thortveitite-type Zn2V2O7 by SCAN -> calculated minimum vertical band gap 2.780 eV
Ni4AuCuSn2 (Amm2, orthorhombic), uniaxial strain ∥ [100]: +1%, transverse dimensions constant by PBEsol -> average nearest-neighbor distance 2.568 Å, shortest Cu–X distance (X in the first shell) 2.553 Å, first-shell Cu bond distance (max.) 2.821 Å
Co (Fm-3m, cubic) by PBEsol -> density of electronic states g(E) within roughly 0.2 eV on either side of the Fermi level 1.140 states/eV per atom, average electron speed at the Fermi level 3.758 10⁵ m/s, spin polarisation near the Fermi level -73.03 %, modulus of rigidity (Hill average) 116.9 GPa, VRH Young's modulus 302.2 GPa, C11 333.8 GPa; vs observed: Young's modulus = 199.7 GPa (β (fcc), 298 K), C11 = 225 GPa (298 K); Co (P63/mmc): shear modulus = 78 GPa
NiCo3Si8 (Cmmm, orthorhombic), (010)-plane biaxial strain: +0.8% by PBE -> volume per atom 13.0 Å³/atom